Computed values

We ran DFT-r2SCAN on monoclinic LiPbCr₂F₉ (space group No. 15) and found that its net magnetic moment μ is 0.00 μ_B/atom. We ran DFT-r2SCAN on tetragonal Sr₄RhMnO₈ (space group No. 123) and found that its net magnetic moment μ is 0.31 μ_B/atom. When orthorhombic BaCoOSe (space group No. 63) is calculated with DFT-PBEsol, the net magnetic moment μ is 0.72 μ_B/atom. When 1T-FeCl₂ (1T-type starting structure, octahedral coordination) is calculated with rev-vdW-DF2, the net magnetic moment μ is 1.33 μ_B/atom. When FeCl2 (R-3m) is measured, the saturation moment per atom is 1.467 μB (single crystal, in a saturating field, 4.2 K, saturation magnetisation above the metamagnetic transition). When MnFePtNi5 (space group P4/mmm) (-1% biaxial strain in the (100) plane) is calculated with optB88-vdW, the net magnetic moment μ is 1.20 μ_B/atom. When triclinic Li₃MnGe₄ (space group No. 2) is calculated with DFT-PBE, the net magnetic moment μ is 0.00 μ_B/atom. When tetragonal MnCo (space group No. 123) (under biaxial strain of -2% in the (110) plane) is calculated with LDA (VWN), the net magnetic moment μ is 0.26 μ_B/atom. We ran DFT-PBEsol on orthorhombic Fe₃CoNi₂P₃ (space group No. 38) and found that its net magnetic moment μ is 0.52 μ_B/atom. We ran DFT (LDA) on orthorhombic Mn₂FeCo (space group No. 71) (under biaxial strain of +2.4% in the (001) plane) and found that its net magnetic moment μ is 1.58 μ_B/atom. When tetragonal La₃TiAl₂O₉ (space group No. 123) is calculated with DFT-PBE, the net magnetic moment μ is 0.04 μ_B/atom. We ran DFT-PBEsol on a sheet of Cr₃Se₄ and found that its net magnetic moment μ is 1.43 μ_B/atom. We ran DFT-PBEsol on cubic Pb₂ZrRuO₆ (space group No. 225) and found that its net magnetic moment μ is 0.20 μ_B/atom. We ran DFT-r2SCAN on monoclinic K₄Cr₂O₅ (space group No. 15) and found that its net magnetic moment μ is 0.00 μ_B/atom. We ran DFT-PBE on hexagonal CoAg₂Cu (space group No. 187) ((0001) biaxial strain, ε_∥ = +1%, ε_⊥ = 0) and found that its net magnetic moment μ is 0.44 μ_B/atom. When cubic Ni₂₁B₆Ge₂ (space group No. 225) is calculated with DFT-PBE, the net magnetic moment μ is 0.01 μ_B/atom. We ran DFT (LDA) on MoVS2Se2 (space group P3m1) (-1.2% biaxial strain in the (0001) plane) and found that its net magnetic moment μ is 0.09 μ_B/atom. We ran WC on orthorhombic Fe₂Pt₃Ni₃ (space group No. 65) (at 20 GPa) and found that its net magnetic moment μ is 1.16 μ_B/atom. We ran DFT-PBEsol on trigonal FeNi₅ (space group No. 164) (at 2 GPa) and found that its net magnetic moment μ is 0.43 μ_B/atom. We ran DFT-PBEsol on CoPdNi (space group P3m1) (+1.5% biaxial strain in the (11-20) plane) and found that its net magnetic moment μ is 0.91 μ_B/atom. We ran PBE+D3(BJ) on TiPt3SSe7 (space group P3m1) (+1.2% biaxial strain in the (11-20) plane) and found that its net magnetic moment μ is 0.01 μ_B/atom. We ran DFT-PBE on Cu2MnGaSe4 (space group I-4) (-1.6% biaxial strain in the (001) plane) and found that its net magnetic moment μ is 0.50 μ_B/atom. When rutile FeF₂ (space group No. 136) (under biaxial strain of +1% in the (001) plane) is calculated with DFT-r2SCAN, the net magnetic moment μ is 0.00 μ_B/atom. When FeF2 (amorphous) is measured, the saturation moment per atom is 1.3 μB (film, approximate; saturated at high field, below 21 K, magnetization). We ran DFT-PBE on tetragonal FeRu₃Zn₂Ge₂ (space group No. 107) and found that its net magnetic moment μ is 0.30 μ_B/atom. We ran DFT (LDA) on L12 Fe₃Ga (magnetic moments reversed on every other (111) plane) and found that its net magnetic moment μ is 0.00 μ_B/atom. When monoclinic V₂Cr₂O₅F₇ (space group No. 5) is calculated with PBE+U, the net magnetic moment μ is 0.31 μ_B/atom. We ran PBE+U on CaInCrF6 (space group P321) and found that its net magnetic moment μ is 0.33 μ_B/atom. When TiAl3-type VPd₃ (under biaxial strain of -1.2% in the (001) plane) is calculated with DFT-PBEsol, the net magnetic moment μ is 0.09 μ_B/atom. We ran LDA (VWN) on monoclinic Pt₃Ni₄ (space group No. 8) (FM state) and found that its net magnetic moment μ is 0.51 μ_B/atom. When Mo6CoAg (space group Pm-3) (+1.6% biaxial strain in the (001) plane, other dimensions held) is calculated with DFT-PBEsol, the net magnetic moment μ is 0.18 μ_B/atom. We ran DFT-PBEsol on Co2FeAl (space group Fm-3m) and found that its net magnetic moment μ is 1.24 μ_B/atom. When it is measured, the saturation moment per atom is 1.175 μB (polycrystal, 10 K, M-H loop). When orthorhombic CeAu₄Si₂ (space group No. 65) ((100) biaxial strain, ε_∥ = +3%, ε_⊥ = 0) is calculated with DFT-PBE, the net magnetic moment μ is 0.11 μ_B/atom. When hexagonal AlVO₂Se₂ (space group No. 187) is calculated with DFT (LDA), the net magnetic moment μ is 0.06 μ_B/atom.